Simulation summary

With PBEsol, we obtain for Cd7ZnSe8 (space group P3m1) (+3.6% shear strain between [11-20] and [0001]) an orientationally averaged effective hole mass (harmonic average) of 0.168 m₀, an elastic strain energy of 1.494 meV/atom and a σ_shear of 0.481 GPa.
Calculations on Pb₃HfZr₂O₉ (space group P3m1) with LDA (remark: doubtful: it includes the strain energy of another functional's geometry) yield an E_f of -2.97 eV per atom.
With PBEsol, we obtain for InBi (indium monobismuthide) (space group R-3m) a bulk modulus of 50 GPa.
Calculations on MoSn₂S₃Se₃ (space group Cm) with r²SCAN+rVV10 yield a ⟨d⟩ from the Mo site to its 6 NNs of 2.511 Å.
With r²SCAN+D3(BJ), we obtain for Cs2RbI3 (space group I4/mmm) an orientationally averaged effective hole mass (harmonic average) of 1.242 m₀.
With PBE, we obtain for Sn4SSe3 (space group Pm) (+2% uniaxial strain along [001], other dimensions held) a computed band-gap energy of 0.65 eV. When unstrained Sn4SSe3 (alloy, Pnma) is measured, the band gap is 0.94 eV (300 K).
With PET-OMat-S (machine-learned potential), we obtain for a sheet of Zr2SnPtSe8 (+1.6% uniaxial strain along a shortest lattice vector) an elastic strain energy of 1.347 meV/atom and a uniaxial membrane stress (negative in compression) of 0.661 N/m.
With vdW-DF-C09, we obtain for 1T-NbTe2 (space group P-3m1) (+3% biaxial strain in the (0001) plane, other dimensions held) a density of electronic states g(E) within roughly 0.2 eV on either side of the Fermi level of 0.728 states/eV per atom, a Fermi velocity averaged over the Fermi surface of 3.933 10⁵ m/s, an elastic strain energy of 19.93 meV/atom and a ⟨σ_∥⟩ (tension positive) of 3.515 GPa.
With AM05, we obtain for GaH₂F (space group P4/mmm) a density of electronic states g(E) within roughly 0.2 eV on either side of the Fermi level of 0.062 states/eV per atom.
With MACE-MPA-0 (machine-learned potential), we obtain for TiIrO₄ (space group Cmmm) a Voigt–Reuss–Hill shear modulus of 71.36 GPa and a VRH-averaged elastic modulus E of 192.0 GPa.
With r²SCAN+D4, we obtain for MgAl₂O₄ (magnesium aluminium oxide) (space group Imma) a minimum optical phonon frequency ω_min at the Γ point (imaginary modes negative) of 240.9 cm⁻¹.
Calculations on Ti₃V₂CN₄ (space group R-3m) (-1.2% uniaxial strain along [11-20]) with LDA yield a computed band-gap energy of 0.00 eV.
Calculations on ordered In₀.₅Al₀.₅P (space group P3m1) with r2SCAN yield an electron effective mass of 0.36 m₀.
With vdW-DF2, we obtain for a sheet of MoSe2 (remark: without LO-TO splitting) an ω_max(Γ) of 309 cm⁻¹.
With PBEsol, we obtain for YTi₂S₄I (space group P4/mmm) a lattice parameter a of 4.657 Å, a lattice parameter c of 9.058 Å, a volumetric mass density of 3.717 g cm⁻³ and an average nearest-neighbor distance of 2.447 Å.
Calculations on MnCoF₄ (space group Cmmm) (+0.8% uniaxial strain along [100]) with MACE-MPA-0 (machine-learned potential) yield an elastic strain energy of 0.299 meV/atom and a uniaxial stress (tension positive) of 0.901 GPa.